Calculated properties

According to SevenNet-0 (machine-learned potential), a neutral hafnium-on-titanium antisite defect in HfTiMo2Si4 (hafnium titanium molybdenum silicide) (space group Pm, #6) (32-atom cell, from the pure elements) has a formation energy of 0.42 eV.
According to PBEsol, a neutral gallium self-interstitial in Y-Ga compound YGa2 (space group P6/mmm, #191) (24-atom cell, Y-rich) has a formation energy of 1.95 eV.
At the PBEsol level, a neutral missing zinc atom (site 1 of 4) in ZnS (zinc sulfide) (space group R3m, #160) (32-atom cell, Zn-rich) shows a formation energy of 4.02 eV.
At the PBE level, a neutral gallium-on-niobium antisite defect in lacunar spinel GaNb4Se8 (26-atom cell) shows a density of states within about 0.4 eV of the Fermi level of 0.450 states/eV per atom.
At the r²SCAN+rVV10 level, ZnAl2S4 (zinc aluminum sulfide) (space group Fd-3m, #227) (remark: doubtful: it includes the strain energy of another functional's geometry) shows a formation energy of -1.28 eV/atom.
At the LDA level, the (100) surface of NbAsP (space group C2/m) (8.0 Å film) (remark: doubtful: it includes the strain energy of another functional's geometry) shows a surface energy of 1.76 J/m2.
According to LDA, the (100) surface of RhCuAl4 (space group I422) (12.1 Å film) has a work function of 4.45 eV.
According to PBE, a neutral Si-on-Pt antisite in PtPdNi2Si4 (space group Pm) (32-atom cell) has a mean outward shift of the defect site's first shell of neighbours of 0.000 Å and a largest shift of a host atom of 0.205 Å.
According to r2SCAN, ordered Al0.75In0.25 (space group I4/mmm, #139) (remark: doubtful: it includes the strain energy of another functional's geometry) has a formation energy of 0.19 eV/atom.
At the PET-OMat-S+D3(BJ) (machine-learned potential) level, TiPBr (space group P3m1, #156) (remark: without LO-TO splitting) shows a highest zone-center phonon of 378 cm-1.
According to vdW-DF2, a two-dimensional (2D) nanosheet of orthorhombic WTe2 (1 layer) has a density of states within about 0.2 eV of the Fermi level of 0.171 states/eV per atom.
At the LDA level, ordered Ta0.25Nb0.75 (space group Fm-3m, #225) shows a density of states within about 0.2 eV of the Fermi level of 1.518 states/eV per atom and a mean Fermi velocity of 5.207 10⁵ m/s.
According to LDA, aluminum replacing silicon (site 2 of 5) in SiC (space group P3m1, #156) (1 in 20) (remark: doubtful: it includes the strain energy of another functional's geometry) has a substitution energy of 1.77 eV.
According to GFN1-xTB (tight binding), molybdenum replacing tungsten in NbWSSe3 (space group P3m1, #156) (1 in 4) (remark: doubtful: it relaxed to a cell whose proportions differ from the given one's by over 8%) has a density of states within about 0.4 eV of the Fermi level of 0.548 states/eV per atom.
Experimentally, LuN (Fm-3m) has a volume of 13.53 Å³/atom (diffraction). At the PET-OMat-S+D3(BJ) (machine-learned potential) level, LuN (lutetium nitride) (space group Fm-3m, #225) shows a volume of 13.1 Å³/atom.
According to PBE, NbSi2 (niobium silicide) (space group P3212, #153) has a density of states within about 0.4 eV of the Fermi level of 0.327 states/eV per atom.
At the LDA level, the (100) surface of RuB2 (space group Pmmn) (7.1 Å film) shows a density of states within about 0.2 eV of the Fermi level of 0.287 states/eV per atom.
According to r2SCAN, a neutral arsenic-on-aluminum antisite defect (site 6 of 6) in ordered AlAs0.5Sb0.5 (space group P3m1, #156) (48-atom cell) has a mean outward shift of the defect site's first shell of neighbours of 0.132 Å and a largest shift of a host atom of 0.238 Å.
According to revPBE, AlIn3Ga4Sb8 (space group Cm) (remark: doubtful: it includes the strain energy of another functional's geometry) has an energy of mixing from InGaSb2 and AlGaSb2 in the Cm structure of 4.187 meV/atom.
At the r2SCAN level, the (110) surface of TiVGe4 (space group F222) (8.5 Å film) shows a density of states within about 0.2 eV of the Fermi level of 0.456 states/eV per atom, a spin polarisation near the Fermi level of 12.95 % and a largest spin moment on one atom of 1.678 μB.
At the PBE level, a (111)-oriented L12 Pt3Mn surface (9.1 Å film) shows a work function of 5.19 eV.
Measurements on LiPdAl2 (Fm-3m) find a = 6.046 Å (diffraction). At the r2SCAN level, the Li-Pd-Al compound LiPdAl2 (space group Fm-3m, #225) shows a lattice constant a of 6.058 Å.
According to HSE06, a (110)-oriented chalcopyrite BeSiN2 surface (space group I-42d, #122) (8.6 Å film) has a theoretical smallest direct gap of 4.220 eV.
At the PBE level, a (110)-oriented L10 NiFe surface (10.7 Å film) shows a largest spin moment on one atom of 2.977 μB.
At the PBEsol level, a neutral Nb-on-Pd antisite (site 2 of 2) in D022 NbPd3 (space group I4/mmm) (36-atom cell) shows a density of states within about 0.4 eV of the Fermi level of 0.632 states/eV per atom.
Experimentally, FeCl3 (R-3) has an ordered moment of 4.3 μB (for Fe, 4.2 K). According to optB88-vdW, BiI3-type FeCl3 (remark: not the ground state) has a largest spin moment on one atom of 3.840 μB.
According to B3LYP+D4, the (10-10) surface of In6AsP2Sb3 (space group P31m) (20.1 Å film) (remark: doubtful: the step to a band edge, which was taken from another method's bands, may not hold here) has an ionization potential of 4.87 eV.
According to PET-OMAD-S (machine-learned potential), the (0001) surface of ilmenite-type ZnSnO3 (space group R-3) (14.0 Å film) has a surface energy of 0.46 J/m2.
According to PBE, a (010)-oriented monoclinic Ga2Se3 surface (5.8 Å film) has an electron affinity of 3.98 eV.
At the PBE level, a (11-20)-oriented ilmenite-type MgSnO3 surface (8.0 Å film) shows an electron affinity of 5.41 eV.
In experiments on Rb2PdC2 (P-3m1), the optical gap is 2.77 eV (at the absorption edge's inflection point, at an unstated temperature, by diffuse reflectance, on a powder). According to PBE, the (11-20) surface of Rb2PdC2 (rubidium palladium carbide) (space group P-3m1, #164) (8.2 Å film) has a theoretical band gap of 0.74 eV.
At the WC level, Pb2MoWO8 (lead molybdenum tungsten oxide) (space group I-4, #82) (remark: doubtful: it includes the strain energy of another functional's geometry) shows a formation energy of -1.88 eV/atom.